Calculated properties

Compound, Symmetry, System, Method, Result, measured
Bi2Te3, -, "sheet, in-plane ε_xx = ε_yy = +1%", PBEsol, calculated minimum direct energy gap 1.210 eV, -
Rb2SbBr6, "Fm-3m, no. 225", biaxially strained by -3% in the (001) plane, PBEsol, N(E) within ~0.2 eV of E_F 0.301 states/eV per atom; elastic strain energy 4.750 meV atom⁻¹; average in-plane stress (tensile positive) -0.778 GPa, -
CaCu5-type LaCo5, -, external pressure of 6 GPa, PBEsol, cell volume per atom 13.2 Å^3/atom, LaCo5 (P6/mmm) at ambient pressure: volume = 14.96 Å³/atom (diffraction)
AlB2-type ZrB2, -, -, PBEsol, lowest zone-center optical phonon frequency (negative if imaginary) 461.3 cm^-1, -
LiIO3, "P63, no. 173", uniaxial strain ε = +1% along [0001], PBEsol, lowest zone-center optical phonon frequency (negative if imaginary) 108.6 cm^-1; average high-frequency dielectric constant 4.037; mean long-wavelength refractive index 2.009; refractive index difference n_e − n_o -0.129, "unstrained LiIO3 (P63): electronic permittivity = 3.61 (in the basal plane, measured optical dielectric tensor); unstrained LiIO3 (hexagonal, P63): refractive index = 1.883 (at 633 nm); unstrained LiIO3 (α, P63): size of the birefringence = 0.15 (single crystal, approximate, no - ne)"
ZrSiO4, "P63mc, no. 186", biaxially strained by +1% in the (0001) plane, PBEsol, lattice parameter along the a axis 5.888 Å; unit-cell parameter c 9.371 Å; density ρ 2.164 g/cm^3; avg. NN distance r_NN 1.680 Å; distance from silicon to the closest atom in its first coordination shell 1.628 Å; maximum distance from Si to its first-shell neighbors 1.629 Å, "unstrained ZrSiO4 (zircon, I41/amd): density = 4.7 g/cm³ (298 K)"
CoRu2Si6, "Immm, no. 71", in the unit cell of CoNi2Si6, SCAN, N(E) within ~0.2 eV of E_F 0.293 states/eV per atom, -
HgZnS2, Cm, +0.75% biaxial strain in the (010) plane, Stillinger-Weber (force field), cell volume per atom 22.6 Å^3/atom, -